First-principles data

When Ruddlesden-Popper Ba2ZrO4 (+1% uniaxial strain along [001]) is calculated with DFT-HSE06, the onset of the high-absorption region (α ≥ 10/μm) is 5.710 eV, the R at 589 nm is 10.66 %, the index of refraction at 589 nm is 1.970, the absorption index k at 589 nm is 0.000, the index of refraction at 193 nm is 2.699 and the absorption index k at 193 nm is 0.553.
When YCo2Ge2 [I4/mmm] is calculated with DFT-HSE06, the mean atomic volume is 15.4 Å³/atom.
We ran rSCAN on SrFeAlSe4 [P4/nbm] (at 1 GPa) and found that its net magnetic moment μ is 0.71 μB/atom.
When Li2BaNb2O7 [I4/mmm] is calculated with evGW0@PBEsol, the calculated lowest direct bandgap is 3.670 eV.
When HfRu2Cu [P4/mmm] (at 12 GPa) is calculated with AM05, the electronic DOS in a window of about ±0.2 eV centered on the Fermi energy is 1.097 states/eV per atom.
When FePt2Cd [P4/mmm] is calculated with PBEsol+SOC, the net magnetic moment μ is 0.87 μB/atom.
We ran RS-DDH on Ge2H4O2SSe [Pc] (at 1 GPa) and found that its calculated lowest direct bandgap is 4.442 eV.
When TaCoPtAl [F-43m] is calculated with SCAN, the electronic DOS in a window of about ±0.2 eV centered on the Fermi energy is 0.557 states/eV per atom, the ⟨vF⟩ is 3.904 10⁵ m/s, the near-EF spin polarization is -26.29 % and the highest spin moment of any atom is 1.727 μ_B.
When Mo4GaTe4Se4 [F-43m] (+1.5% biaxial strain in the (001) plane) is calculated with TM, the electronic DOS in a window of about ±0.4 eV centered on the Fermi energy is 0.517 states/eV per atom.
When FeCoNi3 [R3m] (at 4 GPa) is calculated with MEAM (force field), the mean atomic volume is 11.0 Å³/atom.
When C4H10N2O4 [P2_12_12_1] (-1.5% biaxial strain in the (001) plane, other dimensions held) is calculated with HSE06+D3, the calculated lowest direct bandgap is 6.739 eV and the orientationally averaged effective hole mass (harmonic average) is 4.476 mₑ. Experimentally, unstrained C4H10N2O4 (P212121) has an optical gap of 5.1 eV (single crystal, UV-vis absorbance and diffuse reflectance edge).
When WRu4Co3 [Cmm2] (at 1.5 GPa) is calculated with DFT-r2SCAN, the net magnetic moment μ is 0.44 μB/atom.
We ran DFT-PBEsol on V4CrCo3 [P4/mmm] and found that its electronic DOS in a window of about ±0.2 eV centered on the Fermi energy is 0.990 states/eV per atom, its near-EF spin polarization is 51.90 % and its highest spin moment of any atom is 1.202 μ_B.
When RhAgPtNiAl4 [Pmmm] is calculated with DFT-PBEsol, the mean atomic volume is 13.7 Å³/atom.
When MgZn3SeTe3 [Amm2] is calculated with DFT-r2SCAN, the me* is 0.13 mₑ.
We ran PET-OMAD-S (machine-learned potential) on MnP-type nickel monosilicide [Pnma] and found that its mean atomic volume is 11.8 Å³/atom. Experiment gives NiSi (Pnma) a volume of 12.15 Å³/atom (diffraction).